cubic AlF3 by r²SCAN => pressure shift rate of the highest-frequency vibrational mode 11.5 cm-1/GPa, Grüneisen parameter of the highest-frequency mode 2.35, lowest Grüneisen parameter among modes from 50 cm-1 upward -0.1, modulus of volume elasticity 136 GPa [lab value: AlF3 (R-3c): bulk modulus = 53.06 GPa (powder, 295 K, diamond-anvil X-ray diffraction)]
Zr6C3N2 in C2/m by r²SCAN => pressure shift rate of the highest-frequency vibrational mode 2.4 cm-1/GPa, Grüneisen parameter of the highest-frequency mode 0.76, lowest Grüneisen parameter among modes from 50 cm-1 upward 0.76, modulus of volume elasticity 204 GPa